{"compound": "InLa", "space_group": "No. 221", "system": "on the lattice of ThLa", "method": "PBEsol", "density of states within about 0.2 eV of the Fermi level [states/eV per atom]": 0.627, "mean Fermi velocity [10⁵ m/s]": 3.505, "shear modulus (Hill average) [GPa]": 19.03, "Young's modulus (Hill average) [GPa]": 49.12, "elastic constant C11 [GPa]": 50.35, "elastic constant C12 [GPa]": 33.51}
{"compound": "rutile niobium dioxide", "method": "r2SCAN", "volume [Å³/atom]": 11.8, "observed": "NbO2 (I41/a): volume = 11.69 Å³/atom (diffraction)"}
{"compound": "Y₂Sc₃GaN₆", "space_group": "No. 156", "method": "PBEsol", "lattice constant a [Å]": 3.245, "lattice constant c [Å]": 15.66, "density [g/cm³]": 5.423, "mean distance to the nearest neighbour [Å]": 2.261}
{"compound": "MnHg₂Te₃", "space_group": "No. 8", "system": "+3% shear strain between [010] and [001]", "method": "optB86b-vdW+U", "calculated band gap [eV]": 0.15}
{"compound": "titanium orthosilicate", "space_group": "No. 3", "system": "+1.2% biaxial strain in the (001) plane", "method": "PBE", "remark": "doubtful", "hole mass (harmonic mean over directions) [m_e]": 2.078}
{"compound": "ordered W₀.₂₅Mo₀.₇₅Ni", "space_group": "No. 187", "method": "PBE", "volume [Å³/atom]": 13.5}
{"compound": "BAl7P8", "space_group": "R3m", "method": "PBEsol", "energy of formation [eV/atom]": -0.44}
{"compound": "L11 NiCu", "space_group": "R-3m", "system": "-2% biaxial strain in the (0001) plane", "method": "PBEsol", "lattice constant a [Å]": 2.424, "lattice constant c [Å]": 12.36, "density [g/cm³]": 9.684, "mean distance to the nearest neighbour [Å]": 2.424, "shortest distance from Cu to its first shell of neighbours [Å]": 2.424, "longest distance from Cu to its first shell of neighbours [Å]": 2.490}
{"compound": "ordered Zr₀.₅Ti₀.₅O₂", "space_group": "No. 7", "system": "+1.5% uniaxial strain along [100], other dimensions held", "method": "PET-MAD-S 1.6+D3(BJ) (machine-learned potential)", "energy relative to the unstrained cell [meV/atom]": 2.645, "uniaxial stress, positive in tension [GPa]": 5.139}
{"compound": "CaMg₂As₂", "space_group": "No. 164", "method": "PBEsol", "lowest optical phonon at the zone centre (negative if imaginary) [cm⁻¹]": 110.6}
{"compound": "bismuth sulfide", "space_group": "No. 166", "method": "CHGNet 0.3.0+D3(BJ) (machine-learned potential)", "volume [Å³/atom]": 25.2, "observed": "Bi2S3 (Pnma): volume = 25.36 Å³/atom (diffraction)"}
{"compound": "alpha-sodium cobalt oxide", "system": "+3% uniaxial strain along [1-100]", "method": "LDA", "volume [Å³/atom]": 9.1}
{"compound": "ordered Sn₀.₂Si₀.₈C", "space_group": "No. 8", "system": "+1% uniaxial strain along [010], other dimensions held", "method": "PBEsol", "mean electron mass [m_e]": 0.30}
{"compound": "sarcopside-type Ni₃P₂O₈", "space_group": "No. 14", "method": "PBEsol", "lattice constant a [Å]": 5.770, "lattice constant b [Å]": 4.664, "lattice constant c [Å]": 10.06, "density [g/cm³]": 4.490, "mean distance to the nearest neighbour [Å]": 1.660, "β of the conventional cell [°]": 91.12, "observed": "a = 5.831, b = 4.698, c = 10.11 Å (powder X-ray Rietveld refinement, on the paper's own axes)"}
{"compound": "PtPdIn₂", "space_group": "No. 12", "method": "PBE", "density [g/cm³]": 11.74, "mean distance to the nearest neighbour [Å]": 2.821, "lattice constant a [Å]": 8.776, "lattice constant b [Å]": 3.154, "lattice constant c [Å]": 5.544, "β of the conventional cell [°]": 101.8}
{"compound": "ordered Sn₀.₄Si₀.₆", "space_group": "No. 8", "system": "+1% biaxial strain in the (001) plane", "method": "SCAN", "remark": "doubtful: the gap is so narrow that the bands may be crossed or inverted", "calculated band gap [eV]": 0.10}